Simulation summary

We ran PBEsol on a neutral Pd antisite on the Au site (PdAu) in PdAuAg6 in P4/mmm (32 atoms/cell) and found that its density of states within about 0.4 eV of the Fermi level is 0.259 states/eV per atom. We ran PBE on D019 Ti3Ga in P63/mmc and found that its density of states within about 0.4 eV of the Fermi level is 1.004 states/eV per atom. As measured, Ni (Fm-3m) has an ordered moment of 0.62 μB (for Ni, neutron scattering). We ran PBE on face-centered cubic Ni and found that its density of states within about 0.4 eV of the Fermi level is 1.496 states/eV per atom, its spin polarisation near the Fermi level is -65.13 % and its largest spin moment on one atom is 0.645 μB. When Br replacing Te (BrTe) (site 1 of 3) in TiMoSeTe3 in P3m1 (1 out of 12) is calculated with LDA, the density of states within about 0.4 eV of the Fermi level is 0.455 states/eV per atom.